Formula & Space group & Case & Functional & Remark & Result & experimental value \\
\hline
Pt2 Se6 Ti1 & #164 & at p = 8 GPa & r2SCAN+D3(BJ) & - & DOS near E_F (about ±0.2 eV) 0.244 states/eV per atom & - \\
beta-plumbic oxide & - & - & PET-MAD-S 1.6+D3(BJ) (machine-learned potential) & without LO-TO splitting & highest phonon wavenumber at q = 0 (without LO–TO splitting) 650 cm^-1 & highest zone-centre phonon = 653 cm⁻¹ (Raman) \\
Au1 In2 Pd1 & #123 & at p = 5 GPa & r2SCAN & without LO-TO splitting & highest phonon wavenumber at q = 0 (without LO–TO splitting) 164 cm^-1 & - \\
Ba2 O5 Sc2 & #123 & - & PBEsol & - & ΔE_f -3.24 eV per atom & - \\
Ba2 Lu2 O5 & #123 & at p = 8 GPa & r2SCAN & - & lattice parameter a 4.244 Å; length of lattice vector c 8.006 Å; calculated density 8.113 g/cm3; mean NN distance 2.259 Å; distance from barium to the closest atom in its first coordination shell 2.716 Å; maximum distance from Ba to its first-shell neighbors 3.136 Å & - \\
Zn2GeSiN4 & Pm & - & PBEsol & doubtful & hole effective mass m_h* harmonically averaged over directions 1.143 mₑ & - \\
K1 La1 O6 Ti2 & #12 & - & PBEsol & - & ε_s 18.0 & - \\
fluorite-type lanthanum dihydride & - & +3% (110) biaxial strain, out-of-plane dimension fixed & r2SCAN & - & DOS near E_F (about ±0.2 eV) 0.322 states/eV per atom; average band velocity magnitude at E_F 5.123 10⁵ m/s; direction-averaged Drude plasma frequency 3.808 eV; ρ × λ (directional average) 18.13 10⁻¹⁶ Ω m²; strain energy 12.81 meV/atom; average of the two in-plane principal stresses (tension taken as positive) 4.224 GPa & LaH2 (Fm-3m): plasma energy = 3.88 eV (film, ellipsometry) \\
LiAlSe2 & I-42d & - & HSE06 & - & calculated band-gap energy 3.97 eV & LiAlSe2 (Pna21): band gap = 3.6 eV (powder, optical band gap) \\
ordered Sr0.8Ba0.2S & #139 & - & PET-OMAD-S (machine-learned potential) & - & bulk modulus K 49 GPa & - \\
Rb2NaLiZn2O4 & Cm & - & r2SCAN & - & maximum zone-centre vibrational frequency of the computational cell 608.2 cm^-1; mixing energy relative to RbLiZnO2 and RbNaZnO2 in the C2/m structure 16.44 meV/atom & - \\
Pd2 Ta1 & #71 & (100) in-plane biaxial strain of -2.25% & PBEsol & - & volume 15.0 Å³/atom & unstrained Pd2 Ta1 (Immm): volume = 15.36 Å³/atom (diffraction) \\
As1 Nb1 O4 & #36 & - & HSE06 & - & calculated minimum direct energy gap 3.662 eV & - \\
Be4 O1 Te3 & #215 & - & PBEsol & - & Voigt–Reuss–Hill shear modulus 50.39 GPa; Hill Young's modulus E_H 124.3 GPa; C11 126.4 GPa; C12 53.51 GPa; C44 62.62 GPa; Poisson's ratio ν_H in the Hill approximation 0.234 & - \\
Ba2AlTaO6 (barium aluminum tantalate) & #225 & - & TASK & - & conduction-band effective mass 0.96 mₑ & - \\
TaCo3 & Fmmm & - & LDA (VWN) & - & DOS near E_F (about ±0.4 eV) 1.293 states/eV per atom; spin polarisation near the Fermi level -30.09 %; largest local spin magnetic moment μ_spin 0.846 μ_B & - \\
Bi1 P1 Tl2 & #122 & - & HSEsol & - & volume 32.1 Å³/atom & - \\
B1 Ga1 Ir1 Ni2 & #123 & - & r2SCAN & - & ΔE_f -0.18 eV per atom & - \\
As1 Cu1 S1 Si1 & #160 & - & PBEsol & - & volume 18.7 Å³/atom & - \\
ordered LaZn0.5Cd0.5 & #25 & at the lattice parameters of La2ZnIn & HSE06 & - & calculated band-gap energy 0.00 eV & - \\
Ag4 Nb1 & #87 & - & PET-OMAD-S (machine-learned potential) & - & volume 16.7 Å³/atom & - \\
Ba2GeSiN4 & I-4 & - & r2SCAN & - & hole effective mass m_h* harmonically averaged over directions 1.031 mₑ & - \\
HfTaGe & P4/nmm & - & HISS & - & volume 18.1 Å³/atom & - \\
Al9 Mo2 Ru1 & #149 & - & AM05 & - & DOS near E_F (about ±0.4 eV) 0.398 states/eV per atom & - \\